Benchmark for NiCl2 (R-3m)

### Cohesive energy
| source | value | notes |
|---|---|---|
| DFT-PBE | 3.21 eV/atom | calculated |
| expt. | 3.33 eV per atom | - |
| expt. | 3.37 eV per atom | heats of formation |

### Volume
| source | value | notes |
|---|---|---|
| DFT-PBE | 23.5 Å³/atom | calculated |
| DFT-HSE06 | 23.35 Å³/atom | calculated |
| expt. | 20.31 Å³/atom | diffraction |

### Formation energy
| source | value | notes |
|---|---|---|
| DFT-PBE | -0.676 eV/atom | calculated |
| DFT-HSE06 | -1.267 eV/atom | calculated |
| expt. | -305.5 kJ/mol, or -1.055 eV/atom | formation enthalpy, CdCl2 type |
| expt. | -75.5 kcal/mol, or -1.09 eV/atom | formation enthalpy, 298 K |
| expt. | -305.33 kJ/mol, or -1.0549 eV/atom | formation enthalpy, 298.15 K |
| expt. | -305 kJ/mol, or -1.05 eV/atom | formation enthalpy, trigonal, 298 K |

### Density
| source | value | notes |
|---|---|---|
| DFT-PBE | 3.05 g/cm³ | calculated |
| DFT-HSE06 | 3.07 g/cm³ | calculated |
| expt. | 3.55 g/cm³ | - |
| expt. | 3.54 g/cm³ | - |
| expt. | 3.51 g/cm³ | 298 K |
| expt. | 3.544 g/cm³ | - |

### Band gap
| source | value | notes |
|---|---|---|
| DFT-HSE06 | 4.26 eV | calculated |
| DFT-PBE | 1.20 eV | calculated |
| expt. | 4.7 eV | - |